Compound	Space group	Case	Method	Remark	Result	observed
Pb2SbNbO6	Amm2	-	DFT-PBEsol	-	directionally averaged hole effective mass (harmonic mean) 0.399 m0	-
cubic BaZrO3	Pm-3m	input structure in space group P4mm	MACE-MPA-0 (machine-learned potential)	-	incompressibility 150 GPa	-
SnGe	F222	-	DFT-r2SCAN	-	E_form 0.29 eV/atom	-
LiBS2	R3m	-	mBJ	-	directionally averaged hole effective mass (harmonic mean) 0.938 m0	-
chalcopyrite MgSnAs2	I-42d	-	MACE-MPA-0 (machine-learned potential)	-	shear modulus (VRH average) 16.21 GPa; Hill Young's modulus E_H 44.12 GPa; elastic tensor component C11 68.63 GPa; elastic tensor component C12 47.59 GPa; elastic tensor component C13 45.81 GPa; elastic tensor component C33 62.90 GPa	-
Sc3Al2N5	R-3m	-0.5% uniaxial strain along [0001]	PET-MAD-S 1.6 (machine-learned potential)	-	volume 10.0 A^3/atom	-
Cd5S2SeTe2	R3m	-	DFT-PBEsol	-	unit-cell parameter a 4.344 angstrom; unit cell dimension c 53.34 angstrom; ρ 5.488 g/cm³; ⟨d_NN⟩ 2.624 angstrom	-
Pb3GeSe4	P4/mmm	-	LAK	-	directionally averaged hole effective mass (harmonic mean) 0.167 m0	-
B2AsSb	P-4m2	-2% (001) biaxial strain	DFT-PBE	without LO-TO splitting	highest phonon wavenumber at q = 0 (without LO–TO splitting) 681 1/cm	-
CaCdCo4O8	F-43m	at 10 GPa	DFT-PBE	doubtful	calculated electronic band gap 0.63 eV	-
Y2Sc3GaN6	C2/m	-	DFT-r2SCAN	-	E_form -1.69 eV/atom	-
Nb6AlSb	Pm-3	-	DFT-PBE	-	density of states within about 0.2 eV of the Fermi energy 1.389 states/eV per atom	-
Ba2ZrTiO6	P4/mmm	+2% biaxial strain in the (110) plane	DFT-r2SCAN	doubtful	directionally averaged hole effective mass (harmonic mean) 1.406 m0	-
TaSiAs	P4/nmm	+1% (001) biaxial strain	DFT-PBEsol	-	density of states within about 0.2 eV of the Fermi energy 0.270 states/eV per atom; E(ε) − E(0) 3.455 meV per atom; avg. in-plane stress (+ = tension) 3.458 GPa	-
PdNiSi	P-62m	uniaxial strain ∥ [0001]: +3%	DFT (LDA)	-	density of states within about 0.2 eV of the Fermi energy 0.258 states/eV per atom	-
WVC2	P3m1	-	DFT-PBEsol	-	E_form 0.30 eV/atom	-
β-NiAl	-	-	DFT-PBEsol	-	elastic tensor component C44 127.7 GPa; isotropic Poisson ratio (VRH) 0.305; longitudinal sound velocity v_l (polycrystalline) 6.780 km/s; polycrystalline shear wave velocity 3.591 km/s; elastic Debye temperature θ_D 525.1 K	C44 = 112.1 GPa (single crystal), Poisson's ratio = 0.313 (298 K)
K2TlGaBr6	Fm-3m	-	DFT-PBEsol	-	unit-cell parameter a 11.12 angstrom; ρ 4.017 g/cm³; ⟨d_NN⟩ 2.867 angstrom	-
BaAl2HfO6	R32	-	DFT-PBEsol	-	volume 10.8 A^3/atom	-
AlBN2	Amm2	at 1 GPa	DFT (LDA)	-	calculated minimum direct band gap 2.841 eV	-
HfWB	P3m1	in the HfWC lattice	DFT-r2SCAN	-	elastic Debye temperature θ_D 290.9 K	-
WMo3N4	Fmm2	uniaxial strain ∥ [010]: +0.8%	DFT-PBEsol	-	unit-cell parameter a 5.666 angstrom; lattice parameter b 5.738 angstrom; unit cell dimension c 9.853 angstrom; ρ 10.94 g/cm³; ⟨d_NN⟩ 2.156 angstrom; d_min(Mo–first shell) 2.154 angstrom	-
AuI	-	sheet	PET-OMAD-S+D3(BJ) (machine-learned potential)	doubtful: it relaxed to a cell whose proportions differ from the given one's by over 8%	mean in-plane stiffness (2D Young's modulus) 21.09 N/m	-
RuCuAl4	P4/nmm	-2% (001) biaxial strain	DFT-PBEsol	-	density of states within about 0.4 eV of the Fermi energy 0.427 states/eV per atom	-
MgB2ZrO6	R-3	-	DFT-PBE	doubtful: it includes the strain energy of another functional's geometry	E_form -2.79 eV/atom	-
Ba3HfTi2O9	Pmm2	-	DFT-r2SCAN	-	unit-cell parameter a 4.061 angstrom; lattice parameter b 12.07 angstrom; unit cell dimension c 4.132 angstrom; ρ 6.806 g/cm³; ⟨d_NN⟩ 2.124 angstrom; d_min(O–first shell) 1.835 angstrom	-
Mg4SeTe3	P3m1	-	WC	-	directionally averaged hole effective mass (harmonic mean) 0.497 m0	-
WNb2ReS8	P-6m2	-	optB88-vdW	-	volume 19.1 A^3/atom	-
SiO2	C2	uniaxial strain ∥ [010]: -2%	MACE-MPA-0+D3(BJ) (machine-learned potential)	-	E(ε) − E(0) 1.423 meV per atom; stress along the uniaxial loading direction (positive for tension) -1.295 GPa	-
CrNbO4	Cmmm	-	DFT-PBE	without LO-TO splitting	highest phonon wavenumber at q = 0 (without LO–TO splitting) 702 1/cm	-
YSb2BN4	Cm	at 6 GPa	MACE-MPA-0 (machine-learned potential)	-	volume 13.1 A^3/atom	-
Li2Pd3SSe8	R-3m	-	MACE-MPA-0 (machine-learned potential)	-	incompressibility 41 GPa	-